DFT results

## Mg4AlSn [P4/mmm]
r²SCAN results
elastic constant (C11): 75.0 GPa
elastic constant (C12): 24.0 GPa
elastic constant (C13): 30.8 GPa
elastic constant (C33): 69.9 GPa
elastic constant (C44): 32.1 GPa
elastic constant (C66): 23.0 GPa

## Ca2PtZn intermetallic [P2_1/m, no. 11]
r²SCAN results
mean Bader charge (Ca): 1.35 e
mean Bader charge (Pt): -2.03 e
mean Bader charge (Zn): -0.67 e

## magnesium niobium antimonide Mg14NbSb [P-6m2, no. 187]
r²SCAN results
field gradient Vzz (Nb): -1.89 ×10²¹ V/m²
field gradient's asymmetry (Nb): 0.87
quadrupole coupling size (Nb): 14.6 MHz
highest NQR line (Nb): 2.28 MHz
field gradient Vzz (Sb): -2.11 ×10²¹ V/m²
field gradient's asymmetry (Sb): 0.09

## ordered Al2CSe0.5S0.5 [I-4, no. 82]
r²SCAN results
mean Bader charge (Al): 2.31 e
mean Bader charge (C): -2.96 e
mean Bader charge (Se): -1.63 e
mean Bader charge (S): -1.69 e

## calcium gallium sulfide CaGa4S7 [Pmn2_1, no. 31]
HSE results
calculated band gap: 3.79 eV

## MgHf2Al3 [P63/mmc]
r²SCAN results
sizes of spin moments (with spin-orbit coupling, Hf): 0.14 μB
net spin moment (with spin-orbit coupling): 0.38 μB per formula unit

## Li6GeO4Br2 [F-43m, no. 216]
r2SCAN shifted to the HSE06 gap results
refractive index at long wavelengths: 1.70
electronic permittivity: 2.90
refractive index at 589 nm: 1.73
Abbe number: 44
onset of direct absorption at 1 per μm: 5.79 eV
calculated onset above band gap: 0.01 eV

## holmium cobalt boride HoCo3B2 [P6/mmm, no. 191]
r²SCAN results
states at the Fermi level per eV per atom of its element (Ho 5d): 0.19
states at the Fermi level per eV per atom of its element (Co 3d): 0.40
states at the Fermi level per eV per atom of its element (B 2p): 0.18

## MgCuGa intermetallic [P-62m, no. 189]
r²SCAN results
mean Bader charge (Mg): 1.59 e
mean Bader charge (Cu): -0.98 e
mean Bader charge (Ga): -0.61 e

## LiYb(CN2)2 [Pbcn, no. 60]
r²SCAN results
effective density of valence states at 300 K: 3e+19 per cm³
distance to the next valence band of its spin: 0.02 eV
distance to the valence top of the other spin: 0.06 eV

## ordered CsTe0.5S1.5 [P2_1/c, no. 14]
r2SCAN + spin-orbit coupling results
r2SCAN gap with the coupling: 2.71 eV

## strontium zirconium oxide SrZrO3 [Cmcm, no. 63]
r²SCAN results
gap slope with pressure: 19.2 meV/GPa
calculated gap slope with log volume: -3.06 eV
calculated least direct gap slope with log volume: -3.14 eV
hydrostatic bulk modulus: 160 GPa
observed: SrZrO3 (Pnma): bulk modulus 157 GPa (powder, quoted from McKnight et al. and Knight and Bull)

## CmHTe [P-6m2, no. 187]
r²SCAN results
volume: 20.7 Å³/atom

## ZnSeO3·H2O [P2_1/c, no. 14]
r2SCAN+rVV10 results
elastic constant (C46): -4.0 GPa

## MoOF2 [Immm, no. 71]
r2SCAN+U+rVV10 results
remark: metallic, and in good metals electrons carry most of the heat
bulk over shear modulus: 1.80
longitudinal sound speed: 5.38 km/s
transverse sound speed: 3.04 km/s
mean sound speed: 3.38 km/s
Debye temperature: 428 K
minimum lattice thermal conductivity: 1.2 W/(m K)

## Mg2AuGa intermetallic [Fm-3m, no. 225]
r²SCAN results
plasma frequency: 9.13 eV
rms Fermi velocity: 13.5 ×10⁵ m/s
resistivity times mean free path: 8.27 ×10⁻¹⁶ Ω m²

## LiSb3O8 [P21/c]
r²SCAN results
bulk over shear modulus: 1.69
longitudinal sound speed: 6.68 km/s
transverse sound speed: 3.84 km/s
mean sound speed: 4.27 km/s
Debye temperature: 566 K
minimum lattice thermal conductivity: 1.6 W/(m K)

## barium scandium tantalum oxide Ba3ScTa2O9 [P-3m1, no. 164]
r²SCAN results
nearest neighbours (Ta–O): 1.98 Å
nearest neighbours (Sc–O): 2.12 Å
nearest neighbours (Ba–O): 2.89 Å

## MgPd9Cu2 intermetallic [P4/mmm, no. 123]
r²SCAN results
interband ε2 (3 eV): 9.7
interband ε2 (5 eV): 5.7

## ordered Cs0.5Rb0.5GaCl4 [R-3, no. 148]
r2SCAN+rVV10 results
energy above hull: 8 meV/atom
cohesive energy: 3.33 eV/atom
density: 2.86 g/cm³

## NbAgIn2 intermetallic [P4/mmm, no. 123]
r²SCAN results
electrons per atom (filled shells, Nb 4d): 4.6
band centre from the Fermi level (filled shells, Nb 4d): -1.99 eV
electrons per atom (filled shells, Ag 4d): 9.7
band centre from the Fermi level (filled shells, Ag 4d): -5.47 eV
electrons per atom (filled shells, In 5s): 1.0
band centre from the Fermi level (filled shells, In 5s): -6.54 eV

## nickel ruthenium phosphide NiRuP4 [P2/m, no. 10]
r²SCAN results
states at the Fermi level: 0.31 per eV per atom

## Sc3Cu8Ga intermetallic [R3m, no. 160]
r²SCAN results
elastic constant (C11): 189 GPa
elastic constant (C12): 94.0 GPa
elastic constant (C13): 82.4 GPa
elastic constant (C33): 195 GPa
elastic constant (C44): 42.4 GPa
elastic constant (C14): -7.5 GPa

## Ta2Nb6V intermetallic [P-1, no. 2]
r²SCAN results
electrons per atom (filled shells, Ta 5d): 4.0
band centre from the Fermi level (filled shells, Ta 5d): -1.70 eV
electrons per atom (filled shells, Nb 4d): 4.3
band centre from the Fermi level (filled shells, Nb 4d): -1.70 eV
electrons per atom (filled shells, V 3d): 3.8
band centre from the Fermi level (filled shells, V 3d): -1.34 eV